zircon-type TbAsO4: theory against experiment

### Volume
| source | value | notes |
|---|---|---|
| r²SCAN+rVV10 | 13.1 Å³/atom | calculated |
| PBE | 13.66 Å³/atom | calculated |
| r2SCAN | 13.22 Å³/atom | calculated |
| lab | 13.33 Å³/atom | diffraction |
| lab | 13.24 Å³/atom | diffraction |

### Highest zone-center phonon (calculated without LO-TO splitting)
| source | value | notes |
|---|---|---|
| PBEsol | 859 cm⁻¹ | calculated |
| r2SCAN | 887 cm⁻¹ | calculated |
| lab | 888 cm⁻¹ | polarised Raman |